| compound | space group | case | theory | remark | result | experimental value |
|---|---|---|---|---|---|---|
| In<sub>4</sub>TeS<sub>3</sub> | C2/m | Cm order with 50% unlike pairs | PBEsol | doubtful: it relaxed to a cell whose proportions differ from the given one's by over 8% | hole eff. mass (directional harmonic avg.) 0.350 mₑ; E − E(Pm ordering) -0.990 meV/atom | - |
| silver bifluoride | P6<sub>3</sub>/mmc | - | r2SCAN | doubtful | hole eff. mass (directional harmonic avg.) 5.913 mₑ | - |
| La2Sn2O7 | Fd-3m | -3% uniaxial strain along [001], other dimensions held | WC | - | hole eff. mass (directional harmonic avg.) 0.994 mₑ | - |
| MgSn3O4 | P4mm | at 1 GPa | revTPSS | - | hole eff. mass (directional harmonic avg.) 0.896 mₑ | - |
| Pb<sub>3</sub>MgS<sub>4</sub> | P4/mmm | - | optB88-vdW | - | hole eff. mass (directional harmonic avg.) 0.139 mₑ | - |
| CsBrF<sub>2</sub> | R-3m | on the lattice of CsClF2 | WC | doubtful | hole eff. mass (directional harmonic avg.) 3.465 mₑ | - |
| CsNaZnS2 | C2/c | +3% uniaxial strain along [100], other dimensions held | r2SCAN | - | hole eff. mass (directional harmonic avg.) 0.932 mₑ; E(ε) − E(0) 2.559 meV/atom; uniaxial stress (tension positive) 1.113 GPa | - |
| In<sub>2</sub>GaAlN<sub>4</sub> | Imm2 | +2% biaxial strain in the (001) plane | r2SCAN | - | hole eff. mass (directional harmonic avg.) 0.738 mₑ; E(ε) − E(0) 5.711 meV/atom; mean biaxial stress (tension positive) 3.445 GPa | - |
| Hf<sub>4</sub>ZrS<sub>6</sub>Se<sub>4</sub> | P3m1 | at 0.5 GPa | rev-vdW-DF2 | - | hole eff. mass (directional harmonic avg.) 0.306 mₑ | - |
| monoclinic Cu2Rb5KBr4 | C2/m, #12 | lattice parameters set to KRb5Au2Br4 values | r2SCAN+SOC | doubtful | hole eff. mass (directional harmonic avg.) 2.298 mₑ | - |
| W<sub>2</sub>Mo<sub>2</sub>Se<sub>3</sub>Te<sub>5</sub> | P3m1 | - | rSCAN | - | hole eff. mass (directional harmonic avg.) 1.786 mₑ | - |
| B4P3As | P3m1 | - | PBEsol | - | hole eff. mass (directional harmonic avg.) 0.336 mₑ; Voigt–Reuss–Hill shear modulus 153.7 GPa; Young's modulus E in the Hill approximation 350.4 GPa; single-crystal elastic constant C11 390.0 GPa; single-crystal elastic constant C12 62.65 GPa | - |
| BeMg<sub>7</sub>S<sub>6</sub>Se<sub>2</sub> | P3m1 | - | r2SCAN+rVV10 | - | hole eff. mass (directional harmonic avg.) 0.722 mₑ | - |
| Y4Ta2O11 | P-1 | - | r2SCAN | doubtful | hole eff. mass (directional harmonic avg.) 3.705 mₑ | - |
| tin disulfide | Fd-3m | at 3 GPa | GLLB-SC | - | hole eff. mass (directional harmonic avg.) 0.817 mₑ | - |
| Cu2CdSiSe4 | I-42m | - | r2SCAN | - | hole eff. mass (directional harmonic avg.) 0.332 mₑ | - |
| tetragonal silicon disulfide | - | at 6 GPa | MS1 | - | hole eff. mass (directional harmonic avg.) 1.027 mₑ | - |
| zinc-blende BeSe | F-43m | -3% biaxial strain in the (111) plane | TASK | - | hole eff. mass (directional harmonic avg.) 0.367 mₑ | - |
| 3R-MoSe2 | R3m | +2% uniaxial strain along [0001] | LDA (VWN) | - | hole eff. mass (directional harmonic avg.) 1.101 mₑ | MoSe2 (P63/mmc): hole mass 0.6 m_e (monolayer, 80 K, micro-ARPES) |
| SiH<sub>3</sub>F<sub>2</sub>NOS | P-1 | at 0.5 GPa | r2SCAN+rVV10+SOC | doubtful | hole eff. mass (directional harmonic avg.) 4.283 mₑ | - |
| TlHBr<sub>2</sub> | I4/mcm | +4.5% shear strain between [110] and [001] | r2SCAN | - | hole eff. mass (directional harmonic avg.) 0.614 mₑ; E(ε) − E(0) 1.072 meV/atom; stress in shear 0.274 GPa | - |
| YTiTaO6 | P-31c | - | vdW-DF-cx | doubtful | hole eff. mass (directional harmonic avg.) 1.727 mₑ | - |
| LaRhH6 | R-3m | - | PBEsol | - | hole eff. mass (directional harmonic avg.) 0.392 mₑ; Voigt–Reuss–Hill shear modulus 47.49 GPa; Young's modulus E in the Hill approximation 116.7 GPa; single-crystal elastic constant C11 152.4 GPa; single-crystal elastic constant C12 40.18 GPa | - |
| SnGeO<sub>4</sub> | I4<sub>1</sub>/amd | - | r2SCAN | - | hole eff. mass (directional harmonic avg.) 2.682 mₑ; Voigt–Reuss–Hill shear modulus 82.20 GPa; Young's modulus E in the Hill approximation 217.6 GPa; single-crystal elastic constant C11 355.8 GPa; single-crystal elastic constant C12 86.99 GPa | - |
| CsKSF6 | P312 | - | r2SCAN | doubtful | hole eff. mass (directional harmonic avg.) 4.384 mₑ | - |
| C<sub>5</sub>H<sub>5</sub>ClISb | P2<sub>1</sub>/m | - | rVV10 | - | hole eff. mass (directional harmonic avg.) 0.828 mₑ | - |
| C2H18CdN2O12S2 | P-1 | +0.8% biaxial strain in the (001) plane | rVV10 | doubtful | hole eff. mass (directional harmonic avg.) 4.149 mₑ | - |
| C<sub>6</sub>Al<sub>2</sub>Cl<sub>10</sub>N<sub>2</sub>S<sub>4</sub> | P-1 | at 1 GPa | BEEF-vdW | - | hole eff. mass (directional harmonic avg.) 3.005 mₑ | - |
| H<sub>6</sub>SeSBr<sub>2</sub> | R3m | +1% biaxial strain in the (0001) plane, other dimensions held | rev-vdW-DF2 | doubtful | hole eff. mass (directional harmonic avg.) 0.821 mₑ | - |
| ilmenite-type zinc metatitanate | R-3 | +3% biaxial strain in the (0001) plane | BLYP | - | hole eff. mass (directional harmonic avg.) 1.806 mₑ; E(ε) − E(0) 22.23 meV/atom; mean biaxial stress (tension positive) 10.30 GPa | - |
| Na<sub>2</sub>InAlSe<sub>4</sub> | I-4 | - | r2SCAN | - | hole eff. mass (directional harmonic avg.) 0.635 mₑ; Voigt–Reuss–Hill shear modulus 9.29 GPa; Young's modulus E in the Hill approximation 25.18 GPa; single-crystal elastic constant C11 58.90 GPa; single-crystal elastic constant C12 24.61 GPa | - |
| BaScCuSe<sub>3</sub> | Cmcm | -1.5% uniaxial strain along [100] | r2SCAN | - | hole eff. mass (directional harmonic avg.) 0.463 mₑ; E(ε) − E(0) 1.694 meV/atom; uniaxial stress (tension positive) -1.491 GPa | - |